Computed values

Formula, Space group, Case, Method, Remark, ΔEf [eV/atom], lab value
YTaBr3Cl5, P1, -, PBE+D3(BJ), -, -1.66, -
Bi2O2Se, I4/mmm, -, LAK, doubtful: it includes the strain energy of another functional's geometry, -1.06, "formation enthalpy -437.7 kJ/mol (298 K, temperature dependence of measured decomposition pressure)"
Bi1 Ge1 Sc1 Te4, I-4m2, -, r2SCAN+SOC, -, -0.45, -
Al5 In1 N6, C2/m, -, PBE, doubtful: it includes the strain energy of another functional's geometry, -0.88, -
KRbHfCl6, F-43m, -, r2SCAN, -, -2.28, -
B1 Ga1 In1 P3, P3m1, -, PBEsol, -, -0.02, -
Hf3 S16 Sn4 Zr1, P2/m, -, PW91, doubtful: it includes the strain energy of another functional's geometry, -1.06, -
Al1 As3 Ga1 In1, Imm2, -, LDA, doubtful: it includes the strain energy of another functional's geometry, -0.34, -
Mo1 Se1 Te1, P63mc, "freestanding sheet, 1L", r2SCAN, doubtful: it includes the strain energy of another functional's geometry, -0.48, -
HfSnS3Se, Cm, -, vdW-DF-cx, doubtful: it includes the strain energy of another functional's geometry, -1.02, -
Cd2 Cl1 P1, P3m1, "freestanding sheet, 1L", r2SCAN+D3(BJ), doubtful: it includes the strain energy of another functional's geometry, -0.38, -
C7 Hf6 Ta1, C2/m, -, PBE, -, -0.98, -